[HSEsol] LiI in Fm-3m (remark: of the electrons alone, at long wavelengths): index of refraction = 2.00, birefringence Δn = 0.000 [measured: refractive index = 1.955 (at 589 nm, 298 K)]
[r²SCAN+D4] α-SnSe: calculated band gap = 1.0 eV [measured: band gap = 0.9 eV (Pnma, indirect)]
[HSE06, corrected for spin-orbit coupling] C15 Al2Yb: formation energy from the elements = -0.4 eV atom⁻¹
[r²SCAN+D3] MnBaO3 in P63mc, #186 (remark: the highest of several in any direction; with HSE06's ε∞): LO phonon frequency at Γ = 699 cm⁻¹
[optB86b-vdW] rhombohedral CsGeCl3 in R3m: formation energy from the elements = -1.6 eV atom⁻¹
[vdW-DF3-opt2] Rb3Sb2Br9 in P-3m1: atomic volume = 35 Å³ per atom [measured: volume = 37.89 Å³/atom (diffraction)]
[vdW-DF-cx] zinc-blende CdTe in F-43m: isotropic shear modulus = 13.0 GPa, Young's modulus (isotropic average) = 35.1 GPa, orientation-averaged Poisson's ratio = 0.354, C11 = 50.1 GPa, C12 = 35.0 GPa, C13 = 35.0 GPa [measured: shear modulus = 14.2 GPa, Young's modulus = 36.52 GPa (cubic), Poisson's ratio = 0.4, C11 = 53.51 GPa (zincblende, 298 K), C12 = 38.3 GPa (cubic, single crystal, 77 K, ultrasonic or resonance frequency)]
[B3LYP] chalcopyrite CdGeP2 in I-42d, #122: formation energy from the elements = -0.2 eV atom⁻¹ [measured: formation enthalpy = -97.2 kJ/mol]
[r2SCAN] Fe2Ge3 in P-4c2, #116: formation energy from the elements = 0.1 eV atom⁻¹
[BLYP] Nb3Au in Pm-3n: Nb spin moment = 0.00 μ_B
[HSE06] Rh3Nb in Pm-3m, #221: a = 3.844 angstrom [measured: a = 3.865 Å (L1_2)]
[r²SCANh] delta′-Al3Li: bulk modulus K = 71 GPa
[rVV10] Ti3GeC2 in P63/mmc, #194: C33 = 314 GPa, C44 = 124 GPa, C66 = 125 GPa
[HSEsol] CeB4 in P4/mbm, #127: magnetic moment = 0.2 μB/atom
[BLYP] pyrochlore La2Hf2O7 in Fd-3m: highest Γ-point phonon frequency including LO-TO splitting = 714 cm⁻¹
[PBEsol] cubic TiBaO3: calculated E_g (direct) = 1.88 eV [measured: band gap = 3.41 eV (thermal gap from high-temperature equilibrium conductivity (above 600 C), conductivity minimum vs PO2)]
[r²SCAN+D4] Cu2Cs3I5 in Pnma, #62: atomic volume = 43 Å³ per atom [measured: volume = 42.57 Å³/atom (diffraction)]
[vdW-DF-cx] GdB6 in Pm-3m: atomic volume = 10 Å³ per atom [measured: volume = 9.93 Å³/atom (diffraction)]
[PET-OMATPES (a learned potential that was trained on r²SCAN), at its own relaxed structure and not DFT's] TiBa2O4 in P21/c, #14: atomic volume = 18 Å³ per atom [measured: volume = 17.61 Å³/atom (diffraction)]
[AM05] CoSc2 in I4/mcm, #140: magnetic moment = 0.0 μB/atom
[r²SCAN+rVV10, corrected for spin-orbit coupling] Na2Ti2Sb2O in I4/mmm: formation energy from the elements = -1.3 eV atom⁻¹
[PBE] bertrandite Be4Si2O9H2: C33 = 221 GPa, C44 = 86.2 GPa, C66 = 60.6 GPa
[r²SCANh] pyrite-type MnSe2 in Pa-3, #205: calculated band gap = 1.6 eV
[BLYP] AlTi2N MAX phase: atomic volume = 14 Å³ per atom
[revTPSS] cubic Na2S: bulk modulus K = 28 GPa [measured: bulk modulus = 49.4 GPa (antifluorite)]
[vdW-DF3-opt2] InSb2Se4Br in C2/m, #12: formation energy from the elements = -0.4 eV atom⁻¹
[BEEF-vdW] InKSe2 in C2/c, #15: atomic volume = 34 Å³ per atom [measured: volume = 31.17 Å³/atom (diffraction)]
[revPBE] schafarzikite (FeSb2O4) (remark: the highest of several in any direction): LO phonon frequency at Γ = 650 cm⁻¹
[r²SCAN+D4] Ru3Ba4O10 in Cmce, #64: formation energy from the elements = -2.2 eV atom⁻¹
[revPBE] L12 Al3U: a = 4.295 angstrom [measured: a = 4.287 Å (cubic)]
[r2SCAN] KTiO5As in Pna21, #33: electronic contribution to the dielectric constant = 3.50
[HSE06+D3] B6O in R-3m: isotropic shear modulus = 226 GPa, Young's modulus (isotropic average) = 520 GPa, orientation-averaged Poisson's ratio = 0.149, C11 = 638 GPa, C12 = 136 GPa, C13 = 51.2 GPa [measured: shear modulus = 203 GPa (ceramic, 298 K, with <1% boron, extrapolated to zero porosity), Young's modulus = 459 GPa (ceramic, 298 K, with <1% B2O3, extrapolated to zero porosity)]